Calculated properties

Crystal	Space group	System	experimental value	Functional	Result
HfGeO4	Cmmm	-0.8% biaxial strain in the (010) plane	-	PBEsol	distance from germanium to the furthest atom in its first coordination sphere 1.947 Å; out-of-plane strain normal to (010) 0.156 %
olivine LiNiPO4	-	-	-	PBE+U	ΔE_f -2.38 eV per atom
SnO2	P3_221	-	SnO2 (P42/mnm): Poisson's ratio 0.291 (polycrystal, 293 K), transverse speed of sound 3.75 km/s (polycrystal, ultrasonic); SnO2 (rutile, P42/mnm): longitudinal speed of sound 7.02 km/s, Debye temperature 563 K	SevenNet-l3i5 (machine-learned potential)	elastic constant C44 6.80 GPa; VRH Poisson's ratio 0.303; aggregate compressional wave velocity V_P 2.303 km/s; S-wave velocity of the polycrystalline material 1.225 km/s; Debye temperature from elastic constants 155.4 K
Mn4SeTe3	Pmm2	-	-	rev-vdW-DF2	net spin moment 0.00 μB per atom
Hg5S3Se2	I-4m2	-	-	PET-OMat-S (machine-learned potential)	elastic constant C44 23.86 GPa; VRH Poisson's ratio 0.342; aggregate compressional wave velocity V_P 3.011 km/s; S-wave velocity of the polycrystalline material 1.474 km/s; Debye temperature from elastic constants 161.5 K
Ca4ZnO5	I4/m	-	-	rigid-ion Morse (force field)	average volume per atom 12.8 Å^3/atom
Sc5In3N8	Pmm2	uniaxial [010] strain of +2.4%, laterally clamped	-	r2SCAN	m_e* 0.37 m_0
BaSi2	P6/mmm	-	-	r2SCAN	electronic density of states near the Fermi level (within about 0.2 eV) 0.579 states/eV per atom; average Fermi velocity 5.871 10⁵ m/s
Cd2HgS2Se	P3m1	-	-	PET-OMAD-S (machine-learned potential)	average volume per atom 26.0 Å^3/atom
Mo3ReS8	Pmm2	-	-	PBE+D3(BJ)	distance from molybdenum to the furthest atom in its first coordination sphere 2.439 Å
In2PAs	P3m1	-	-	HSE06@PBE	theoretical electronic band gap 0.78 eV
bulk Janus 3R-MoSSe	-	ε_[11-20] = +1%, uniaxial	-	HSE06@PBE	theoretical smallest valence-to-conduction band gap at the same k-point 2.111 eV